DFT results

| Crystal | Space group | System | observed | Functional | Remark | Result |
|---|---|---|---|---|---|---|
| SbPOCl<sub>8</sub> | Pnma | at 1.5 GPa | SbPOCl8 (Pnma): a = 16.42, b = 8.06, c = 8.93 Å (diffraction, on the paper's own axes) | r²SCAN+D3(BJ) | - | lattice parameter a 15.76 Å; cell length b 7.747 Å; c 8.570 Å; theoretical density 2.872 g/cm^3; ⟨d<sub>NN</sub>⟩ 2.069 Å; shortest bond length from Sb to its first coordination sphere 2.143 Å |
| ordered Mg<sub>0.25</sub>Zn<sub>0.75</sub>Pt | I4/mmm | - | - | PET-OMAD-S (machine-learned potential) | without LO-TO splitting | top zone-centre optical mode 315 cm⁻¹ |
| PdAu2InBi | P3m1 | - | - | HSE06 hybrid DFT | - | density of states N(E) averaged over approximately E<sub>F</sub> ± 0.2 eV 0.379 states/eV per atom |
| Ge<sub>6</sub>H<sub>22</sub>N<sub>2</sub>O<sub>6</sub>P<sub>2</sub> | P2<sub>1</sub>/c | - | - | HSE06+D3(BJ) | doubtful | harmonic mean of the directional hole effective masses 3.472 m_0 |